Compound; Space group; System; Theory; Remark; Result; measured
Cs3FBr2; P-3m1; -; r2SCAN; -; calculated smallest direct gap 4.968 eV; -
wurtzite ZnTe; P63mc; -; HSE06; -; calculated smallest direct gap 2.269 eV; ZnTe (P63mc): band gap = 2.3 eV (nanostructure, micro-photoluminescence of single nanowires at room temperature)
KAg2YCl6; R-3; on the lattice of KAg2BiCl6; optB86b-vdW; -; calculated smallest direct gap 3.094 eV; -
TiRuTe; F-43m; on the lattice of TiFeTe; HSE06; -; calculated smallest direct gap 2.518 eV; -
Cd4SnGeO8; C2/m; +1% biaxial strain in the (010) plane; HSE06; -; "calculated smallest direct gap 1.878 eV; energy relative to the unstrained cell 1.790 meV/atom; mean in-plane stress, positive in tension 2.159 GPa"; -
cubic Sr2Si; Fm-3m; -0.8% biaxial strain in the (001) plane; HSE06; -; calculated smallest direct gap 0.720 eV; -
K2GaH5; P4/mmm; on the lattice of K2AlH5; HSE06; -; calculated smallest direct gap 2.572 eV; -
K2SrSnS4; I-42m; -; GW (G₀W₀@LDA); -; calculated smallest direct gap 3.880 eV; -
MgCdHgSe3; Imm2; -; rMGGAC; -; calculated smallest direct gap 1.744 eV; -
Nb4Co4Ga2BiSb; I-4; -; HSE06; -; calculated smallest direct gap 1.288 eV; -
SnI2; P3m1; on the lattice of PbI2; r2SCAN+rVV10; -; calculated smallest direct gap 2.042 eV; SnI2 (layered 2H-PbI2 type (1T) monolayer, P-3m1): band gap = 2.9 eV (monolayer, film, scanning tunnelling spectroscopy)
BaSnF6; R-3m; -; DD-RSH-CAM+SOC; -; calculated smallest direct gap 11.86 eV; -
cubic SrF2; Fm-3m; +3% shear strain between [001] and [110]; DD-RSH-CAM; -; calculated smallest direct gap 12.97 eV; -
3R-MoSe2; R3m; +1% uniaxial strain along [1-100]; DD-RSH-CAM; -; calculated smallest direct gap 1.970 eV; unstrained MoSe2 (P63/mmc): smallest direct gap = 1.57 eV (300 K, A exciton transition energy, exciton binding not added)
TeO3; R-3c; at 8 GPa; HSE06; -; calculated smallest direct gap 3.369 eV; -
B2BrI5; Pm; -; B1WC; -; calculated smallest direct gap 4.074 eV; -
YNbSe4; C2/c; +2% biaxial strain in the (010) plane; HSE06; -; "calculated smallest direct gap 0.678 eV; energy relative to the unstrained cell 7.706 meV/atom; mean in-plane stress, positive in tension 2.450 GPa"; -
BaOBr; C2/m; -; rVV10; doubtful: two programs disagree under rVV10; calculated smallest direct gap 2.375 eV; -
BiSbOS2; Ima2; on the lattice of YBiOS2; BLYP; -; calculated smallest direct gap 1.337 eV; -
MgCdZnSe3; P1; -; r2SCAN; -; calculated smallest direct gap 1.980 eV; -
ZnSnPAs; I212121; -; HSE06; -; calculated smallest direct gap 1.151 eV; -
Ge3S2Se4; P-3m1; -; HSE06; doubtful; calculated smallest direct gap 0.884 eV; -
Al4SiGe3P4; Cm; +1% biaxial strain in the (001) plane; HSE06; -; calculated smallest direct gap 1.266 eV; -
Te; P3121; +3% shear strain between [0001] and [1-100]; HSE06; -; "calculated smallest direct gap 1.004 eV; energy relative to the unstrained cell 2.454 meV/atom; shear stress 0.770 GPa"; unstrained Te (P3121): band gap = 0.32 eV (298 K)
GeSi7; Amm2; -; SCAN0; -; calculated smallest direct gap 2.009 eV; -
TaMnFeSn; F-43m; -; LDA; doubtful: the gap is so narrow that the bands may be crossed or inverted; calculated smallest direct gap 0.106 eV; -
CaAl2O4; P21/m; -2.4% uniaxial strain along [100]; HSE06; -; calculated smallest direct gap 6.873 eV; -
Ca4AsP11; P1; -; PBEsol; -; calculated smallest direct gap 1.009 eV; -
MgTiO3; Cmcm; -; DD-r2SCANH; -; calculated smallest direct gap 4.391 eV; MgTiO3 (geikielite, R-3): band gap = 3.7 eV
Li3PSe4; I-42m; -; HSE06; -; calculated smallest direct gap 2.981 eV; -
roquesite (CuInS2); -; +3% biaxial strain in the (001) plane, other dimensions held; HSEsol; -; calculated smallest direct gap 0.942 eV; unstrained CuInS2 (chalcopyrite, I-42d): band gap = 1.5 eV
HRhS2; Pmn21; -; HSE06+D3; -; calculated smallest direct gap 1.749 eV; -